First-principles data

[hybrid DFT (HSE06)] Cs2SrMgBi2 (P-4m2), Ag substituting for Mg, 1 in 4: theoretical largest gap near EF = 0.656 eV, theoretical E_gap (HOMO-LUMO) = 0.000 eV, cell spin magnetic moment = 1 μB, max. atomic spin moment ms = 0.129 μB
[DFT (PBEsol)] Cs4Au2AsBi (#38), tin replacing bismuth (Sn_{Bi}), 1/4 substitution (remark: doubtful): theoretical largest gap near EF = 0.487 eV
[r2SCANh] Ra2LuSbO6 (#225), neutral oxygen self-interstitial (O_{i}), cell size N_atoms = 30 (remark: doubtful): theoretical largest gap near EF = 2.337 eV
[DD-r2SCANH] La2YLuO6 (#14), sulfur replacing oxygen (S_{O}) (site 2 of 3), 4.17% S-doped: theoretical largest gap near EF = 6.535 eV, theoretical E_gap (HOMO-LUMO) = 6.535 eV
[TM] ordered In0.125Ga0.625Al0.25P (#6), neutral hydrogen in an interstitial position (H_{i}), cell size N_atoms = 32: theoretical largest gap near EF = 1.065 eV, theoretical E_gap (HOMO-LUMO) = 0.000 eV
[CAM-B3LYP] ordered AlP0.125As0.875 (#146), neutral phosphorus self-interstitial (P_{i}), cell size N_atoms = 64: theoretical largest gap near EF = 3.271 eV, theoretical E_gap (HOMO-LUMO) = 3.271 eV, cell spin magnetic moment = 1 μB, max. atomic spin moment ms = 0.230 μB
[DD-PBE0] NaCa2AgBr6 (R3), Mg substituting for Ca (site 1 of 2), 1 in 6: theoretical largest gap near EF = 5.536 eV, theoretical E_gap (HOMO-LUMO) = 5.536 eV
[r2SCAN+D3(BJ)] TeS (P212121): theoretical largest gap near EF = 1.081 eV, theoretical E_gap (HOMO-LUMO) = 1.081 eV
[hybrid DFT (HSE06)] BaSrGeO4 (#11), lanthanum replacing barium (La_{Ba}), 12.5% La-doped: theoretical largest gap near EF = 5.133 eV, theoretical E_gap (HOMO-LUMO) = 0.000 eV
[hybrid DFT (HSE06)] NaPSe3 (#2), neutral sodium vacancy (V_{Na}), cell size N_atoms = 30: theoretical largest gap near EF = 1.742 eV, theoretical E_gap (HOMO-LUMO) = 0.000 eV
[hybrid DFT (HSE06)] In2GaAl4As7 (#160), neutral gallium self-interstitial (Ga_{i}), cell size N_atoms = 42: theoretical largest gap near EF = 1.154 eV, theoretical E_gap (HOMO-LUMO) = 0.000 eV
[DD-PBE0] RbLiCd3O4 (Cm), neutral O vacancy (site 1 of 4), 27-atom cell: theoretical largest gap near EF = 2.548 eV, theoretical E_gap (HOMO-LUMO) = 2.548 eV
[sX-LDA] ScBr3, Se substituting for Br in a sheet, 4.17% Se (remark: doubtful): theoretical largest gap near EF = 1.949 eV
[HSE06+D3(BJ)] Hf3S4SeTe (#8), phosphorus replacing selenium (P_{Se}), 1/4 substitution: theoretical largest gap near EF = 0.208 eV, theoretical E_gap (HOMO-LUMO) = 0.000 eV
[hybrid DFT (HSE06)] hexagonal perovskite Ba5Nb4O15, tantalum replacing niobium (Ta_{Nb}) (3-fold site), 1/4 substitution: theoretical largest gap near EF = 4.062 eV, theoretical E_gap (HOMO-LUMO) = 4.062 eV [experiment: undoped Ba5Nb4O15 (P-3m1): band gap 3.59 eV (powder, UV-vis diffuse reflectance)]
[M08-SO] cubic titanium(IV) sulfide (#227), selenium replacing titanium (Se_{Ti}), 1/16 substitution (remark: doubtful): theoretical largest gap near EF = 2.767 eV, theoretical E_gap (HOMO-LUMO) = 2.767 eV [experiment: undoped TiS2 (CdI2 type, P-3m1): band gap 0.3 eV (single crystal)]
[hybrid DFT (HSE06)] LiYMo3O8 (#156): theoretical largest gap near EF = 2.533 eV, theoretical E_gap (HOMO-LUMO) = 2.533 eV
[DFT (r2SCAN)] NaRa2O6At (Fm-3m), neutral O vacancy, 30-atom cell: theoretical largest gap near EF = 1.159 eV, theoretical E_gap (HOMO-LUMO) = 0.513 eV
[hybrid DFT (HSE06)] zinc silicate-V, gold replacing silicon (Au_{Si}), 1/4 substitution: theoretical largest gap near EF = 1.889 eV, theoretical E_gap (HOMO-LUMO) = 1.211 eV, cell spin magnetic moment = 1 μB, max. atomic spin moment ms = 0.348 μB [experiment: undoped Zn2SiO4 (willemite, R-3): band gap 5.4 eV]
[HSE06+D3(BJ)] TiPtS3Se (#8), neutral antisite titanium on the platinum sublattice (Ti_{Pt}), cell size N_atoms = 36: theoretical largest gap near EF = 1.084 eV, theoretical E_gap (HOMO-LUMO) = 1.084 eV
[HISS] Cs3MoO3F3 (R3), W substituting for Mo, 1 in 4: theoretical largest gap near EF = 6.406 eV, theoretical E_gap (HOMO-LUMO) = 6.406 eV
[TM] Ga4AlN5 (Imm2): theoretical largest gap near EF = 2.132 eV, theoretical E_gap (HOMO-LUMO) = 2.132 eV [experiment: Al0.2Ga0.8N (alloy, P63mc): optical gap 3.88 eV (film, n-type, on sapphire, from transmission cut-off near 320 nm, nominal composition, optical transmission)]
[evGW@r2SCAN] Ga2AlN3 (#20), neutral antisite gallium on the aluminum sublattice (Ga_{Al}), cell size N_atoms = 48: theoretical largest gap near EF = 4.170 eV, theoretical E_gap (HOMO-LUMO) = 4.170 eV [experiment: Ga2AlN3 (alloy, P63mc): band gap 4.09 eV (film, photoluminescence peak)]
[hybrid DFT (HSE06)] YScInN3 (#129), neutral nitrogen vacancy (V_{N}) (next to 1 In and 5 Y), cell size N_atoms = 48 (remark: doubtful): theoretical largest gap near EF = 0.954 eV, cell spin magnetic moment = 0.000 μB, max. atomic spin moment ms = 0.000 μB
[BEEF-vdW] zinc telluride (#216), carbon replacing zinc (C_{Zn}), 1/16 substitution: theoretical largest gap near EF = 1.103 eV, theoretical E_gap (HOMO-LUMO) = 1.103 eV [experiment: undoped ZnTe (cubic, F-43m): band gap 2.26 eV (300 K)]
[hybrid DFT (HSE06)] Y4N2S2Se (#12), neutral nitrogen vacancy (V_{N}), cell size N_atoms = 27: theoretical largest gap near EF = 1.699 eV, theoretical E_gap (HOMO-LUMO) = 0.000 eV
[DD-PBE0] Cd2Zn4S3Se3 (#156), phosphorus replacing sulfur (P_{S}) (site 1 of 3), 1/12 substitution (remark: doubtful: the run may have ended in a false, metastable or unconverged electronic or spin state): theoretical largest gap near EF = 1.430 eV, cell spin magnetic moment = 0.000 μB, max. atomic spin moment ms = 0.065 μB
[hybrid DFT (HSE06)] CoAg3C6N6 (#162): theoretical largest gap near EF = 4.888 eV, theoretical E_gap (HOMO-LUMO) = 4.888 eV
[hybrid DFT (HSE06)] MgZn5S3Te3 (#156), neutral tellurium vacancy (V_{Te}) (site 2 of 3), cell size N_atoms = 36: theoretical largest gap near EF = 0.989 eV, theoretical E_gap (HOMO-LUMO) = 0.989 eV
[HSE12+SOC] Li7TaO6 (#146): theoretical largest gap near EF = 6.686 eV, theoretical E_gap (HOMO-LUMO) = 6.686 eV
[DFT (PBEsol)] chalcopyrite magnesium silicon arsenide, rhodium replacing magnesium (Rh_{Mg}), 1/16 substitution (remark: doubtful): theoretical largest gap near EF = 0.296 eV [experiment: undoped MgSiAs2 (I-42d): band gap 1.83 eV]
[r2SCAN+D3(BJ)-ATM] HfTi2Pt4Sb4 (#121), niobium replacing titanium (Nb_{Ti}), 1/8 substitution (remark: doubtful: the moment doesn't fit the electron count, so bands are partly filled on this k-mesh): theoretical largest gap near EF = 0.901 eV, theoretical E_gap (HOMO-LUMO) = 0.000 eV